Calculated properties

Compound; Symmetry; Case; Theory; Remark; Result; experiment
wurtzite GaP; P63mc; -1.6% axial strain in the [0001] direction; PBEsol; -; avg. transverse strain ε_T 0.278 %; -
TiCrCN; P4/mmm; -1% axial strain in the [100] direction; PBEsol; not the ground state; net magnetization 0.48 Bohr magnetons per atom; -
GaIn3NSb3; Pmm2; -; PBEsol; -; incompressibility 56 GPa; -
GeTeO4; Cmmm; under 15 GPa; LDA; -; calculated energy gap 0.25 eV; -
GaTe; -; two-dimensional crystal; HSE06@PBE; -; calculated lowest direct bandgap 2.315 eV; -
VWO4; Cmmm; -2.4% axial strain in the [100] direction; PBE; -; "longest V–X distance (X = first-shell neighbor) 2.001 Å; avg. transverse strain ε_T 0.599 %"; -
CuBr-IV; P4/nmm; -; optB88-vdW; -; volume 22.2 Å^3/atom; CuBr (F-43m): volume 23.03 Å³/atom (diffraction)
SbAlN2; Cm; -; MS2; -; calculated lowest direct bandgap 1.509 eV; -
zinc blende SiGe; -; -; PBE; doubtful: it includes the strain energy of another functional's geometry; energy difference ΔE with respect to the Pm phase 9.01 meV atom⁻¹; -
ZrSiC2; R3m; under 5 GPa; PBEsol; -; volume strain ε_V -2.816 %; -
ZnMgO2; P-4m2; +0.75% biaxial strain parallel to (001); PBE; -; static dielectric constant ε_0 7.8; -
galena (PbS); Fm-3m; -; AM05; -; calculated lowest direct bandgap 0.411 eV; smallest direct gap 0.41 eV (rocksalt, 300 K, direct)
AlGaIn2Se6; R3; -; PBE; doubtful: it includes the strain energy of another functional's geometry; enthalpy of formation -0.52 eV per atom; -
Pt2AlO4; Fd-3m; -; MACE-MPA-0 (machine-learned potential); -; lowest Γ-point phonon frequency excluding acoustic modes (imaginary reported as negative) -312.0 cm^-1; -
CrFe4; C2/m; +3.6% uniaxial strain along [001], other dimensions held; PBEsol; doubtful; "average nearest-neighbour interatomic distance 2.430 Å; shortest Cr–X distance (X in the first shell) 2.432 Å; longest Cr–X distance (X = first-shell neighbor) 2.506 Å"; -
MgCa; Imma; -; PBE+D3(BJ); -; volume 31.4 Å^3/atom; -
Os3LuB2; P6/mmm; +1.6% biaxial strain parallel to (10-10); r2SCAN; -; "D(E) averaged from about 0.2 eV below to about 0.2 eV above E_F 0.528 states/eV per atom; strain energy 9.091 meV atom⁻¹; half-trace of the in-plane stress tensor (compression negative) 6.693 GPa"; -
BiSbTe3; C2/m; -; PBE; doubtful: it includes the strain energy of another functional's geometry; enthalpy of formation -0.17 eV per atom; -
NiFeB2; Amm2; +1.2% axial strain in the [010] direction; LDA; -; net magnetization 0.12 Bohr magnetons per atom; -
AlIn3Sc2N6; Amm2; +3% axial strain in the [010] direction; PET-MAD-S 1.6 (machine-learned potential); -; volume 11.7 Å^3/atom; -
Sn8Cu3Au5; C2/m; -; PBE; -; "D(E) averaged from about 0.4 eV below to about 0.4 eV above E_F 0.369 states/eV per atom; shear modulus (VRH average) 24.99 GPa; Hill-averaged Young's modulus 67.46 GPa; polycrystalline Poisson's ratio ν (Hill average) 0.350; longitudinal wave velocity of the polycrystalline aggregate 3.292 km/s; isotropic aggregate V_S 1.582 km/s"; -
CaCuH3; Pm-3m; -; PBE; -; D(E) averaged from about 0.2 eV below to about 0.2 eV above E_F 0.037 states/eV per atom; -
Nb3Ta2N5; Cm; -1% biaxial strain parallel to (001); PBE; -; "D(E) averaged from about 0.2 eV below to about 0.2 eV above E_F 0.077 states/eV per atom; strain energy 5.049 meV atom⁻¹; half-trace of the in-plane stress tensor (compression negative) -7.186 GPa"; -
ZnCa3F8; Cmmm; -; PET-MAD-S 1.6 (machine-learned potential); without LO-TO splitting; highest Γ-point phonon frequency 409 cm^-1; -
Sr3AsBi; Pm-3m; -; PBEsol+D3(BJ); -; "longitudinal wave velocity of the polycrystalline aggregate 3.620 km/s; isotropic aggregate V_S 2.152 km/s; θ_D from the mean sound velocity 212.3 K"; -
ZnCuRh4O8; F-43m; -2.4% biaxial strain in the (111) plane; PBE+U; -; volume 11.0 Å^3/atom; -
ReFePdNi5; P4/mmm; -; MACE-MPA-0 (machine-learned potential); -; lowest Γ-point phonon frequency excluding acoustic modes (imaginary reported as negative) 108.5 cm^-1; -
ZnMg3O4; R-3m; +0.5% axial strain in the [0001] direction; PBE; doubtful; longitudinal stress in uniaxial tension (+) or compression (−) 1.825 GPa; -
CaLa; P4/mmm; -; PBEsol+SOC; -; "D(E) averaged from about 0.2 eV below to about 0.2 eV above E_F 1.567 states/eV per atom; average band velocity magnitude at E_F 3.159 10⁵ m/s"; -
In4C3N; Pm-3m; -; PBE; -; D(E) averaged from about 0.2 eV below to about 0.2 eV above E_F 0.539 states/eV per atom; -
L12 Pt3In; Pm-3m; -; LDA; -; lowest Γ-point phonon frequency excluding acoustic modes (imaginary reported as negative) 104.5 cm^-1; -
zinc blende AlP; -; +1.6% axial strain in the [110] direction; r2SCAN; without LO-TO splitting; highest Γ-point phonon frequency 438 cm^-1; unstrained AlP (F-43m): zone-centre TO phonon 13.2 THz